DFT-PBEsol gives bismuth telluroiodide (BiTeI) (space group P3m1) (on the r2SCAN+rVV10 structure) (remark: on the structure from r²SCAN+rVV10, of the electrons alone, at long wavelengths) a n of 3.45 and a birefringence magnitude of 0.812.
DFT-r2SCAN gives chalcostibite copper antimony disulfide (on the r2SCAN+D4 structure) (remark: of the electrons alone, at long wavelengths) a n of 3.50 and a birefringence magnitude of 0.179.
revPBE+D3 gives hexagonal perovskite Nb4Ba5O15 (remark: of the electrons alone, at long wavelengths) a n of 2.24 and a birefringence magnitude of 0.142.
PBE0 gives rock-salt cobalt(II) oxide (remark: of the electrons alone, at long wavelengths) a n of 2.21 and a birefringence magnitude of 0.000. Experiment gives it a refractive index of 2.33 (B1, at 589 nm).
HSEsol gives BeAlSiO5H (space group P2_1/c) (remark: of the electrons alone, at long wavelengths) a n of 1.65 and a birefringence magnitude of 0.0203. In experiments on it, the refractive index is 1.655 (euclase, single crystal, at 589 nm, single value) and the size of the birefringence is 0.019 (euclase, single crystal, at 589 nm).
DFT-HSE06 gives alpha-cesium chloride (on the r2SCAN+rVV10 structure) (remark: on the structure from r²SCAN+rVV10, of the electrons alone, at long wavelengths) a n of 1.66 and a birefringence magnitude of 0.000. In experiments on it, the refractive index is 1.64 (at 589.3 nm).
PBE0 gives CuBaB2O5 (space group C2) (remark: of the electrons alone, at long wavelengths) a n of 1.70 and a birefringence magnitude of 0.176.
PBEsol+U predicts that Sr2CuO2Br2 (space group I4/mmm) (remark: of the electrons alone, at long wavelengths, on the crystal relaxed again in that, with a U of 7 eV on Cu) has a n of 2.31 and a birefringence magnitude of 0.421.
DFT-HSE06 gives lithium copper vanadate (LiCuVO4) (space group Imma) (remark: of the electrons alone, at long wavelengths) a n of 2.03 and a birefringence magnitude of 0.217.
DFT-HSE06 gives LiGaO2 (space group Pna21) (remark: of the electrons alone, at long wavelengths) a n of 1.73 and a birefringence magnitude of 0.0287. Measurements on it find a refractive index of 1.7477 (single crystal, at 500 nm, least principal value).
B3LYP gives magnesium oxide (MgO) (remark: of the electrons alone, at long wavelengths) a n of 1.71 and a birefringence magnitude of 0.000. Experiment gives it a refractive index of 1.7 (at 2200 nm, 298 K).
PBE+D3 gives potassium perchlorate (KClO4) (space group Pnma) (remark: of the electrons alone, at long wavelengths) a n of 1.50 and a birefringence magnitude of 0.00431. In the lab, it shows a refractive index of 1.4724 (at 589 nm, tabulated value at the sodium D line).
DFT-PBE predicts that scheelite-type calcium molybdate (space group I4_1/a) (remark: of the electrons alone, at long wavelengths) has a n of 1.97 and a birefringence magnitude of 0.00286. When CaMoO4 (I41/a) is measured, the refractive index is 1.97 (powellite, at 589 nm, single listed index) and the size of the birefringence is 0.011 (powellite, at 589 nm).
r²SCAN with independent particles and HSE06's gap, at long wavelengths predicts that orthorhombic calcium metatantalate (on the r2SCAN structure) has a n of 2.07 and a birefringence magnitude of 0.0797.
PBE+D3 predicts that monoclinic lanthanum phosphate (remark: of the electrons alone, at long wavelengths) has a n of 1.89 and a birefringence magnitude of 0.0645. Experimentally, it has a refractive index of 1.84 (monazite, at 589 nm, greatest principal value).
r²SCAN+rVV10 with independent particles and G0W0's gap, at 589 nm gives triclinic thallium antimony sulfide (on the r2SCAN+rVV10 structure) a n of 3.40 and a birefringence magnitude of 0.670.
DFT-HSE06 gives lead(II) oxide (PbO) (space group P4/nmm) (remark: of the electrons alone, at long wavelengths) a n of 2.21 and a birefringence magnitude of 0.0712. Measurements on it find a refractive index of 2.665 (litharge) and a size of the birefringence of 0.13 (litharge, at 671 nm, ordinary minus extraordinary index, Li light).
r²SCAN+rVV10 with independent particles and r²SCAN+rVV10's gap, at 589 nm predicts that fluorite-type strontium chloride (on the r2SCAN+rVV10 structure) has a n of 1.77 and a birefringence magnitude of 0.000. As measured, it has a refractive index of 1.65 (at 589 nm).
r²SCAN with independent particles and HSE06's gap, at long wavelengths gives aragonite (calcium carbonate) (on the r2SCAN structure) a n of 1.67 and a birefringence magnitude of 0.175. In the lab, CaCO3 (Pnma) shows a refractive index of 1.632 (aragonite, at 589 nm, mean refractive index over directions) and a size of the birefringence of 0.156 (aragonite, at 589 nm).
DFT-HSE06 gives ilmenite NiTiO3 (space group R-3) (on the r2SCAN structure) (remark: on the structure from r²SCAN, of the electrons alone, at long wavelengths) a n of 2.27 and a birefringence magnitude of 0.154.
B3LYP gives rutile manganese(II) fluoride (remark: of the electrons alone, at long wavelengths) a n of 1.52 and a birefringence magnitude of 0.0256. When it is measured, the refractive index is 1.4 (single crystal, at 6000 nm) and the size of the birefringence is 0.029 (at 632 nm).
revPBE+D3 predicts that rock-salt silver chloride (remark: of the electrons alone, at long wavelengths) has a n of 2.24 and a birefringence magnitude of 0.000. Experimentally, it has a refractive index of 2.07 (chlorargyrite, at 589 nm, cubic).
r²SCAN+D3 gives rock-salt strontium selenide (remark: of the electrons alone, at long wavelengths) a n of 2.17 and a birefringence magnitude of 0.000. Measurements on it find a refractive index of 2.22 (at 589 nm).
r²SCAN with independent particles and HSE06's gap, at 589 nm gives alpha-dibismuth trimolybdenum dodecaoxide (on the r2SCAN structure) a n of 2.40 and a birefringence magnitude of 0.145.
DFT-r2SCAN gives lanthanum magnesium titanate (La2MgTiO6) (space group P2_1/c) (remark: of the electrons alone, at long wavelengths) a n of 2.19 and a birefringence magnitude of 0.0326.
r²SCANh predicts that potassium metavanadate (KVO3) (space group Pbcm) (remark: of the electrons alone, at long wavelengths) has a n of 1.74 and a birefringence magnitude of 0.0980. Measurements on KVO3 (Pbcm) find a refractive index of 1.901 (at 589 nm, greatest principal value) and a size of the birefringence of 0.142.
DFT-HSE06 predicts that wolframite-type MgWO4 (space group P2/c) (remark: of the electrons alone, at long wavelengths) has a n of 1.97 and a birefringence magnitude of 0.181. Measurements on it find a refractive index of 2.0478 (at 633 nm, middle principal value, prism coupler).
PBE+D3 predicts that double perovskite strontium yttrium tantalate (remark: of the electrons alone, at long wavelengths) has a n of 2.09 and a birefringence magnitude of 0.0120.
r²SCAN with spin-orbit coupling, by independent particles and with the shift to HSE06's gap, at 589 nm gives KTO (KTaO3) (space group Pm-3m) (on the r2SCAN structure) a n of 2.18 and a birefringence magnitude of 0.000. When KTaO3 (Pm-3m) is measured, the refractive index is 2.24 (cubic perovskite, single crystal, paraelectric phase).
RPBE gives the strontium niobium oxide Sr5Nb4O15 (space group P-3c1) (remark: of the electrons alone, at long wavelengths) a n of 2.18 and a birefringence magnitude of 0.155.
r²SCAN with independent particles and HSE06's gap, at long wavelengths predicts that X2-Y2SiO5 (space group C2/c) (on the r2SCAN structure) has a n of 1.78 and a birefringence magnitude of 0.0232. In the lab, it shows a refractive index of 1.8 (monoclinic C, single crystal).
RPBE predicts that N6H24Sb4S3O12F12 (space group P3) (remark: it relaxed far from the starting structure; of the electrons alone, at long wavelengths) has a n of 1.52 and a birefringence magnitude of 0.0131.